DFT results

| formula | symmetry | system | theory | remark | result | observed |
|---|---|---|---|---|---|---|
| InGaAlAs3 | P3m1 | - | DFT-PBEsol | without LO-TO splitting | ω_max(Γ) 354 cm⁻¹ | - |
| chalcopyrite CuGaSe2 | I-42d | +0.5% uniaxial strain along [001] | DFT-PBEsol | - | mean atomic volume 21.5 Å³ per atom | unstrained CuGaSe2 (I-42d): volume 21.76 Å³/atom (293 K, diffraction) |
| Mo3ReS8 | Pmm2 | +2% biaxial strain in the (010) plane, other dimensions held | optB88-vdW | - | calculated VBM–CBM gap 0.00 eV | - |
| wurtzite SiC | - | +0.75% shear strain between [1-100] and [0001] | BLYP | - | effective mass of electrons 0.39 m0 | unstrained SiC (phase not stated): electron mass 0.6 m_e |
| ZrN | P-6m2 | - | DFT-PBEsol | - | mean atomic volume 12.1 Å³ per atom | ZrN (Fm-3m): volume 11.99 Å³/atom (diffraction) |
| In2GaAlN4 | Cm | +0.75% uniaxial strain along [100] | DFT-PBE | - | direction-averaged hole mass mh (harmonic mean) 0.282 m0; total energy per atom referenced to zero strain 0.439 meV per atom; uniaxial stress σ (positive in tension) 1.483 GPa | - |
| KCeCo2O6 | P4/mmm | - | DFT-PBEsol | - | net magnetic moment μ 0.33 Bohr magnetons per atom | - |
| Ga2AlAs3 | I-4m2 | - | PET-MAD-S 1.6+D3(BJ) (machine-learned potential) | - | B0 67 GPa | - |
| Cs2PbSnCl6 | P4/m | - | DFT-PBEsol | - | direction-averaged hole mass mh (harmonic mean) 0.169 m0 | - |
| YGaN2 | R-3m | on the lattice of YInN2 | DFT-PBE | doubtful | direction-averaged optical dielectric constant 10.73; n_avg (long-wavelength limit, mean over directions) 3.276 | - |
| ZrSiO4 | P-4m2 | - | DFT-PBEsol | - | calculated VBM–CBM gap 2.07 eV | ZrSiO4 (amorphous): band gap 6.0 eV |
| Sr2NiTeO6 | I4/m | +1% uniaxial strain along [001] | PBE+U | not the ground state | net magnetic moment μ 0.20 Bohr magnetons per atom | - |
| Si2CGe | P-4m2 | -1% uniaxial strain along [110] | DFT-r2SCAN | - | length of lattice vector a 3.470 Å; lattice parameter c 9.968 Å; crystallographic density Dx 3.897 g/cm^3; mean distance to the closest neighbouring atom 2.105 Å; shortest center-to-vertex distance in the Ge coordination polyhedron 2.286 Å; distance from germanium to the furthest atom in its first coordination sphere 2.300 Å | - |
| NbTiSiGe | Pm | - | DFT-PBE | - | density of states N(E) averaged over approximately EF ± 0.2 eV 0.553 states/eV per atom | - |
| Ba2ScNbO6 | Pmm2 | -1.2% biaxial strain in the (010) plane | DFT-r2SCAN | - | mean atomic volume 13.9 Å³ per atom | - |
| LiBO2 | P21/c | - | DFT-HSE06 | - | calculated VBM–CBM gap 7.45 eV | optical gap 7.56 eV (vacuum-UV transmission cutoff) |
| hcp Co | P63/mmc | -0.8% biaxial strain in the (0001) plane | PW91 | doubtful | average electron speed at the Fermi level 3.356 10⁵ m/s | - |
| PbZrO3 | P4mm | - | DFT-PBEsol | - | lowest optical phonon frequency at Γ (imaginary shown as negative) -57.06 cm⁻¹; direction-averaged optical dielectric constant 6.200; n_avg (long-wavelength limit, mean over directions) 2.490; optical birefringence (extraordinary minus ordinary) -0.073 | PbZrO3 (Pbam): electronic permittivity 4.8, refractive index 2.16 (at 589 nm, least principal value) |
| Ag6GeCrS8 | Pm | - | DFT-r2SCAN | - | calculated Eg (direct) 0.628 eV | - |
| CdHgCl4 | P-4m2 | - | PBE+D3(BJ) | - | crystallographic density Dx 4.787 g/cm^3; mean distance to the closest neighbouring atom 2.537 Å; length of lattice vector a 4.402 Å; lattice parameter c 8.142 Å; average Cl-site bond length (2 nearest neighbors) 2.537 Å | - |
| Pb4SnTe5 | C2/m | +0.5% biaxial strain in the (100) plane | DFT-PBEsol | - | total energy per atom referenced to zero strain 0.336 meV per atom; mean in-plane stress (negative in compression) 0.348 GPa | - |
| NiAu | R-3m | - | PET-OMat-S (machine-learned potential) | - | formation enthalpy 0.17 eV per atom | - |
| BiMnSe3 | C2/m | - | rev-vdW-DF2 | - | maximum site-projected spin moment 2.786 μB | - |
| TiMoSi2 | Pmm2 | - | DFT-PBE | - | density of states N(E) averaged over approximately EF ± 0.2 eV 0.471 states/eV per atom; average electron speed at the Fermi level 5.105 10⁵ m/s | - |